DFT results

crystal  symmetry  system  functional  remark  result  experimental value
La2O4Sr  No. 63  -  DFT (PBE)  -  lattice constant a 3.579 angstrom; b lattice parameter 11.94 angstrom; c lattice constant 11.58 angstrom; ρ 5.764 g/cc; mean nearest-neighbour distance 2.423 angstrom; average distance from Sr to its 2 nearest neighbors 2.460 angstrom  -
C6Si5Ti  No. 156  Sb_Ti center, 1/4 substitution  DFT (PBE)  -  lattice constant a 3.140 angstrom; c lattice constant 15.60 angstrom; ⟨d⟩ from the doped site to its 4 NNs 2.089 angstrom; change in cell volume per atom 0.898 %  -
NiAl  R-3m  -  DFT (PBEsol)  -  lattice constant a 2.702 angstrom; c lattice constant 11.61 angstrom; ρ 5.815 g/cc; mean nearest-neighbour distance 2.485 angstrom; shortest interatomic contact 2.485 angstrom  NiAl (B2, Pm-3m): density 5.96 g/cm³
ordered Hf0.125Zr0.875N  No. 139  Sn_Zr center (site 3 of 3), 14.3% Sn substitution  DFT (PBE)  -  lattice constant a 4.619 angstrom; c lattice constant 18.60 angstrom; ⟨d⟩ from the doped site to its 6 NNs 2.337 angstrom; change in cell volume per atom 2.689 %  -
Bi2K  No. 141  Sr_K center, 25% Sr doping, +3.6% biaxial strain in the (001) plane  DFT (PBEsol)  -  lattice constant a 6.922 angstrom  -
Al4AsN3  No. 215  P_N center, 1/12 substitution  DFT (PBE)  -  lattice constant a 4.803 angstrom; ⟨d⟩ from the doped site to its 4 NNs 2.377 angstrom  -
As2CCa2Y2  No. 187  N_C center, 1/4 substitution  DFT (r2SCAN)  -  lattice constant a 4.179 angstrom; c lattice constant 11.88 angstrom; ⟨d⟩ from the doped site to its 5 NNs 2.456 angstrom; change in cell volume per atom -0.992 %  -
MgP2TiS6  C2  -  PBE+D3(BJ)  not the ground state  lattice constant a 5.998 angstrom; b lattice parameter 10.39 angstrom; c lattice constant 6.578 angstrom; ρ 2.775 g/cc; mean nearest-neighbour distance 2.158 angstrom; β (conventional cell) 107.6 degrees  -
cubic AsB  No. 216  -  DFT (PBE)  -  lattice constant a 4.809 angstrom; ρ 5.119 g/cc; mean nearest-neighbour distance 2.082 angstrom; shortest interatomic contact 2.082 angstrom  a = 4.777 Å (cubic, 298 K), density 5.22 g/cm³
CuGaSeTe  I212121  Sb substituting for Se, 1 in 8  DFT (LDA)  -  lattice constant a 5.723 angstrom; b lattice parameter 5.735 angstrom; c lattice constant 11.49 angstrom; ⟨d⟩ from the doped site to its 4 NNs 2.518 angstrom; change in cell volume per atom 1.180 %  -
CMoW  No. 119  P_C center (next to 2 Mo and 4 W), 1/10 substitution  DFT (PBEsol)  -  lattice constant a 4.322 angstrom; c lattice constant 8.026 angstrom; ⟨d⟩ from the doped site to its 6 NNs 2.307 angstrom; change in cell volume per atom 2.752 %  -
defect chalcopyrite CdAl2S4  I-4  Au substituting for Cd, 1 in 5  DFT (PBEsol)  -  lattice constant a 5.538 angstrom; c lattice constant 10.01 angstrom; ⟨d⟩ from the doped site to its 4 NNs 2.446 angstrom; change in cell volume per atom -0.550 %  -
LaSbTe  No. 129  -  DFT (PBE)  -  lattice constant a 4.423 angstrom; c lattice constant 9.643 angstrom; ρ 6.834 g/cc; mean nearest-neighbour distance 3.214 angstrom; shortest interatomic contact 3.128 angstrom  a = 4.399, c = 9.566 Å (single crystal, 273 K, single-crystal X-ray diffraction)
Ga2AlAs2Sb  Cm  Bi substituting for Sb, 1 in 6  DFT (PBE)  -  lattice constant a 13.86 angstrom; b lattice parameter 4.183 angstrom; c lattice constant 5.905 angstrom; ⟨d⟩ from the doped site to its 4 NNs 2.717 angstrom; change in cell volume per atom 0.553 %  -
ordered Sc0.5In0.5N  -  thin film exposing the (110) face, approximately 9 Å thick, {100} in cubic notation  DFT (PBEsol)  -  lattice constant a 4.552 angstrom; b lattice parameter 4.603 angstrom; mean nearest-neighbour distance 2.215 angstrom; geometric thickness (center to center of the outermost atoms) 6.947 angstrom  -
B1 CTi  -  N_C center, 1/27 substitution  DFT (PBE)  -  lattice constant a 4.331 angstrom; ⟨d⟩ from the doped site to its 6 NNs 2.163 angstrom; change in cell volume per atom -0.225 %  -
CaMg3O8  No. 148  -  DFT (LDA)  -  lattice constant a 6.914 angstrom; c lattice constant 8.532 angstrom  -
Cu2O  No. 224  Pd_Cu center, 1/16 substitution  DFT (PBEsol)  -  lattice constant a 4.241 angstrom; ⟨d⟩ from the doped site to its 2 NNs 2.020 angstrom; change in cell volume per atom 1.036 %  -
ordered W0.25Mo0.75N  No. 42  O_N center (next to 5 Mo and 1 W), 1/12 substitution  DFT (PBEsol)  -  lattice constant a 5.716 angstrom; b lattice parameter 5.693 angstrom; c lattice constant 9.851 angstrom; ⟨d⟩ from the doped site to its 6 NNs 2.264 angstrom; change in cell volume per atom 0.857 %  -
GaAlP2  P3m1  In substituting for Ga (site 2 of 3), 1 in 9  DFT (PBEsol)  -  lattice constant a 3.863 angstrom; c lattice constant 19.08 angstrom; ⟨d⟩ from the doped site to its 4 NNs 2.510 angstrom; change in cell volume per atom 1.316 %  -
ordered AlP0.875As0.125  No. 8  Sn_Al center (site 5 of 8), 12.5% Sn substitution  DFT (PBEsol)  -  lattice constant a 13.52 angstrom; b lattice parameter 3.883 angstrom; c lattice constant 13.42 angstrom; ⟨d⟩ from the doped site to its 4 NNs 2.583 angstrom; change in cell volume per atom 1.776 %  -
Bi2InS2SbTe4  -  ultrathin sheet  DFT (r2SCAN)  -  lattice constant a 4.192 angstrom; b lattice parameter 7.398 angstrom; geometric thickness (center to center of the outermost atoms) 6.863 angstrom  -
SnO2  P3221  -  DFT (PBEsol)  -  lattice constant a 5.227 angstrom; c lattice constant 6.258 angstrom; ρ 5.071 g/cc; mean nearest-neighbour distance 1.957 angstrom; shortest interatomic contact 1.957 angstrom  SnO2 (cassiterite, P42/mnm): density 6.99 g/cm³ (gem-quality mineral)
BaPtSb  No. 187  -  DFT (PBEsol)  -  lattice constant a 4.537 angstrom; c lattice constant 4.883 angstrom  a = 4.535, c = 4.884 Å (ordered AlB2 type)
stishovite (O2Si)  -  -  DFT (PBEsol)  -  lattice constant a 4.197 angstrom; c lattice constant 2.679 angstrom  a = 4.179, c = 2.665 Å (powder)
ordered GaP0.25As0.75  No. 38  -1.5% biaxial strain in the (001) plane  DFT (PBEsol)  -  lattice constant a 3.905 angstrom; b lattice parameter 7.806 angstrom; c lattice constant 11.34 angstrom  -
S2SnTe2Ti  -  ultrathin sheet  DFT (PBE)  -  lattice constant a 3.665 angstrom; b lattice parameter 6.847 angstrom; mean nearest-neighbour distance 2.579 angstrom; geometric thickness (center to center of the outermost atoms) 3.285 angstrom; average distance from Te to its 3 nearest neighbors 2.975 angstrom  -
Al2CuNiPt  No. 156  -  DFT (PBEsol)  -  lattice constant a 4.057 angstrom; c lattice constant 5.010 angstrom; ρ 8.633 g/cc; mean nearest-neighbour distance 2.443 angstrom; shortest interatomic contact 2.401 angstrom  -
InN3Sc2  No. 139  Zr_Sc center, 1/10 substitution  DFT (r2SCAN)  -  lattice constant a 3.227 angstrom; c lattice constant 13.76 angstrom; ⟨d⟩ from the doped site to its 6 NNs 2.257 angstrom; change in cell volume per atom 0.377 %  -
BiSb3SeTe5  Cm  Ti substituting for Sb (site 3 of 3), 1 in 9  r2SCAN+D3(BJ)  -  lattice constant a 7.356 angstrom; b lattice parameter 4.243 angstrom; c lattice constant 20.57 angstrom; ⟨d⟩ from the doped site to its 6 NNs 2.871 angstrom; change in cell volume per atom -1.357 %  -
BiGa2InP2  No. 156  -  DFT (PBEsol)  -  lattice constant a 4.149 angstrom; c lattice constant 10.23 angstrom  -
C5NbTa2Ti2  No. 12  B_C center (next to 1 Nb, 2 Ta and 3 Ti), 10% B substitution  DFT (PBE)  -  lattice constant a 10.41 angstrom; b lattice parameter 3.144 angstrom; c lattice constant 7.682 angstrom; ⟨d⟩ from the doped site to its 6 NNs 2.239 angstrom; change in cell volume per atom 0.887 %  -